Computed values

| compound | space group | case | method | remark | result | observed |
|---|---|---|---|---|---|---|
| FeTeS (010) surface | #14 | 11.8 Å film | BLYP | doubtful: it includes the strain energy of another functional's geometry | specific surface energy -0.11 J/m^2 | - |
| SnZrF6 | P2/c | sheet, 2 layers | rev-vdW-DF2 | - | average nearest-neighbor distance ⟨dNN⟩ 2.088 Å; separation of the outermost nuclei along the surface normal 9.811 Å; average interlayer distance d 5.255 Å | - |
| InAlNSb | #156 | neutral vacancy on the N sublattice, 36-atom cell | DFT (r2SCAN) | - | density of states N(E) averaged over approximately EF ± 0.4 eV 0.209 states/eV per atom | - |
| In5AlN6 | #156 | Se atom occupying a N lattice site (site 1 of 6), 1 in 18 | MACE-MPA-0 (machine-learned potential) | - | energy of substitution 0.41 eV | - |
| rhombohedral gallium fluoride | - | - | DFT-PBEsol | - | E_f -2.60 eV atom⁻¹ | formation enthalpy = -1160 kJ/mol (298 K, thermochemical tables) |
| carbon (C) | #12 | neutral monovacancy (site 2 of 2), 36-atom cell | rev-vdW-DF2 | - | mean radial displacement of the defect's first coordination shell (positive outward) 0.047 Å; maximum host-atom displacement 0.092 Å | - |
| ordered Hg0.8Zn0.2Te (11-20) surface | #160 | 6.8 Å film | PET-OMat-S+D3(BJ) (machine-learned potential) | - | specific surface energy 0.30 J/m^2 | - |
| distorted 1T-niobium ditelluride (010) surface | - | 7.2 Å film | DFT-PBE | - | density of states N(E) averaged over approximately EF ± 0.2 eV 0.473 states/eV per atom | - |
| cobalt distannide (CoSn2) | #140 | Al atom occupying a Sn lattice site, 1 in 16 | DFT (r2SCAN) | - | energy of substitution -0.42 eV | - |
| HfZrSiGeO8 | #82 | - | DFT-PBE | - | E_f -2.83 eV atom⁻¹ | - |
| Al2AsBi | R3m | (11-20) surface, 4.2 Å film | DFT-PBEsol | - | specific surface energy 0.45 J/m^2 | - |
| SrCd2Sb2 (11-20) surface | #164 | 4.7 Å film | DFT-PBEsol | - | E_vac − E_CBM 3.17 eV | - |
| GdSc4In3O12 | P3m1 | - | DFT-PBE | - | crystal density 5.911 g/cm³; average nearest-neighbor distance ⟨dNN⟩ 2.164 Å; unit-cell edge length a 3.449 Å; unit cell dimension c 23.82 Å; average distance d_avg from Gd to the 7 nearest atoms 2.391 Å; average distance d_avg from In to the 7 nearest atoms 2.327 Å | - |
| NbOBrI | #5 | ultrathin sheet, 1 layer | r2SCAN+rVV10 | - | valence band maximum below the vacuum level 5.64 eV | - |
| MgHf2O5 (001) surface | #63 | 10.5 Å film | DFT-PBE | - | average nearest-neighbor distance ⟨dNN⟩ 1.974 Å; distance between the top and bottom atomic planes of the slab 9.445 Å; shortest interatomic distance 1.850 Å | - |
| ordered Hf0.75Zr0.25O2 | #1 | - | DFT-PBEsol | - | E_f -3.64 eV atom⁻¹ | - |